Simulation summary

PET-MAD-S 1.6+D3(BJ) (machine-learned potential) predicts that SrCaSbI (space group P4/mmm) has an E_f of -1.54 eV atom⁻¹.

r²SCAN predicts that L12 AuPd₃ (space group Pm3̄m, cubic) (remark: doubtful) has an electronic density of states near the Fermi level (within about 0.4 eV) of 1.086 states/eV per atom.

PBE gives MoGeSi (space group Cmcm, orthorhombic) a unit-cell parameter a of 4.640 angstrom, a unit-cell parameter b of 8.074 angstrom and a unit-cell parameter c of 4.634 angstrom.

PBEsol gives a Nb-for-Sn substitution (Nb(Sn)) in cubic SnBaO₃ (1 out of 7) a unit-cell parameter a of 4.154 angstrom, an average bond length at the dopant site (6 nearest neighbors) of 1.994 angstrom and a ΔV_atom/V_atom of 1.396 %.

In the lab, YTaO4 (P2/c) shows a volume of 12.21 Å³/atom (diffraction). SevenNet-l3i5 (machine-learned potential) gives M'-YTaO4 (space group P2/c) a cell volume per atom of 12.7 A^3/atom.

WC predicts that the (110) surface of CdHf (space group P4/nmm, tetragonal) (8.6 Å slab) (remark: doubtful: it includes the strain energy of another functional's geometry) has a surface energy σ of 1.56 J/m².

r²SCAN gives the (110) surface of SrB₆ (space group Pm3̄m, cubic) (14.8 Å slab) a surface energy σ of 3.04 J/m².

PBE predicts that the (110) surface of PbCoNb (space group F4̄3m, cubic) (10.6 Å slab) (remark: doubtful: the gap is so narrow that the bands may be crossed or inverted) has a computed smallest direct gap of 0.052 eV.

revPBE predicts that the (110) surface of B1 InP (3.9 Å slab) has an electronic density of states near the Fermi level (within about 0.2 eV) of 0.226 states/eV per atom.

PBE gives the (010) surface of Ba3Zn2As4 (space group C2/m) (4.5 Å film) a surface energy σ of 0.57 J/m².

PBE predicts that the (100) surface of In₄CuAg (space group I422, tetragonal) (6.8 Å slab) has a work function φ of 3.91 eV.

MACE-MPA-0 (machine-learned potential) predicts that ordered AlP₀.₅As₀.₅ (space group R3m, rhombohedral) has a cell volume per atom of 21.9 A^3/atom.

In the lab, BaF2 (Fm-3m) shows a surface energy of 0.28 J/m² (single crystal, solid-vapour). PBEsol predicts that the (001) surface of cotunnite-type BaF₂ (16.0 Å slab) (remark: doubtful: it includes the strain energy of another functional's geometry) has a surface energy σ of 0.52 J/m².

rev-vdW-DF2 gives ReMoS₂Se₂ (space group Cm, monoclinic) an electronic density of states near the Fermi level (within about 0.2 eV) of 0.423 states/eV per atom.

PBE+D3(BJ) gives a P-for-Te substitution (P(Te)) (site 2 of 4) in WNbTe₄ (space group Cm, monoclinic) (1 out of 24) an electronic density of states near the Fermi level (within about 0.4 eV) of 0.485 states/eV per atom.

PET-OMAD-S (machine-learned potential) gives ordered Ga₀.₂₅Al₀.₇₅As (space group P3̄m1, trigonal) a cell volume per atom of 18.3 A^3/atom.